According to DFT-PBEsol, NiAs-type PtSn (P63/mmc) has an enthalpy of formation of -0.60 eV/atom. Experiment gives PtSn (P63/mmc) a formation enthalpy of -117.2 kJ/mol, or -0.6071 eV/atom (298 K, direct calorimetry).
According to PET-OMat-S (machine-learned potential), AlGa3N3P (Cm) has an enthalpy of formation of -0.48 eV/atom.
At the DFT-PBE level, SnSi3 (Pmma) shows an enthalpy of formation of 0.12 eV/atom.
According to DFT-r2SCAN, ordered W0.5Mo0.5Te2 (Pmn2_1) (remark: doubtful: it includes the strain energy of another functional's geometry) has an enthalpy of formation of -0.17 eV/atom.